In experiments on Co3SnC (Pm-3m), a = 3.805 Å. DFT-PBE predicts that antiperovskite Co3SnC (space group Pm-3m) has an a of 3.843 angstrom, a theoretical density of 9.000 g/cm^3, an avg. NN distance rNN of 2.080 angstrom, a min. Co–1NN distance of 1.921 angstrom and a maximum first-shell Co–neighbour separation r_max of 1.921 angstrom.
DFT (LDA) predicts that Y2Sc3N5 (space group #166) (+0.5% biaxial strain in the (0001) plane) has an a of 3.266 angstrom, a c of 39.69 angstrom, a theoretical density of 5.201 g/cm^3, an avg. NN distance rNN of 2.285 angstrom, a min. Y–1NN distance of 2.361 angstrom and a maximum first-shell Y–neighbour separation r_max of 2.361 angstrom.
Experimentally, unstrained BaFCl (P4/nmm) has a = 4.394 Å. Experimentally, unstrained BaFCl (tetragonal, P4/nmm) has a density of 4.51 g/cm³ (291 K). DFT-PBE predicts that matlockite-type BaFCl (space group P4/nmm) (-0.5% uniaxial strain along [110]) has an a of 4.430 angstrom, a c of 7.356 angstrom, a theoretical density of 4.411 g/cm^3, an avg. NN distance rNN of 2.869 angstrom, a min. Ba–1NN distance of 2.678 angstrom and a maximum first-shell Ba–neighbour separation r_max of 2.678 angstrom.
In the lab, MnP (Pnma) shows a = 5.26, b = 3.173, c = 5.916 Å (diffraction, on the paper's own axes). In the lab, unstrained MnP (Pnma) shows a density of 5.71 g/cm³. DFT-PBE gives orthorhombic manganese monophosphide (+3% uniaxial strain along [010]) an a of 5.162 angstrom, a cell length b of 3.249 angstrom, a c of 5.794 angstrom, a theoretical density of 5.872 g/cm^3, an avg. NN distance rNN of 2.260 angstrom and a min. P–1NN distance of 2.260 angstrom.